Computed values

Zn2TiO4 (Pbcn)
functional: the learned potential PET-MAD, at its own relaxed structure and not DFT's
volume after relaxation with a machine learning potential: 10.97 Å³/atom
ML-potential energy of formation for structures optimised with the same potential: -2.314 eV per atom
ΔE_MLIP vs. competing phases (all phases MLIP-relaxed): 78 meV atom⁻¹
experiment: Zn2TiO4 (P4322): volume 10.81 Å³/atom (diffraction); Zn2TiO4 (spinel, Fd-3m): formation enthalpy -1652.1 kJ/mol (298.15 K)

Sc2Ag3Sb3 (No. 63)
functional: r²SCAN+rVV10
enthalpy of formation: -0.53 eV per atom

Mn11Pb2As6 (P-3m1), double counting: fixed, kelvin: 600
functional: r²SCAN+DMFT at 600 K with a fixed double counting, paramagnetic
charge gap of the paramagnetic DMFT solution: 0.0 eV
DMFT long-time local moment along one axis in the paramagnetic state, maximum over sites: 3.98 μ_B
largest DMFT instantaneous on-site magnetic moment (z component): 4.06 μ_B

ScOsO4 (No. 109)
functional: HSE06
calculated E_g: 1.68 eV

NaSbO3 (No. 63)
functional: r2SCAN
bulk modulus B: 100 GPa

TiGeF6 (No. 148)
functional: r2SCAN
mean atomic volume: 17.4 Å³/atom

Mn6AlSi (No. 123)
functional: the RPA on formation and cohesion (on r²SCAN's orbitals)
remark: from α-Mn
ACFDT-RPA formation energy: -0.23 eV per atom

U3N5 (No. 14)
functional: r2SCAN
crystal density: 11.46 g cm⁻³
energy relative to competing phases: 19 meV atom⁻¹
cohesive energy E_c: 6.69 eV per atom

Ni2Mo3O8 (No. 186)
functional: r²SCAN+U+rVV10
enthalpy of formation: -1.68 eV per atom

Mn6AlGe (No. 123)
functional: r²SCAN with spin-orbit coupling in second variation
orbital magnetic moment of the most magnetic atom (r2SCAN): 0.010 μ_B

BiUO4(01-12) surface (No. 166)
functional: r2SCAN
surface energy γ: 0.67 J m-2

TmB18C3 (C2/c)
functional: r2SCAN
crystal density: 4.02 g cm⁻³
energy relative to competing phases: -27 meV atom⁻¹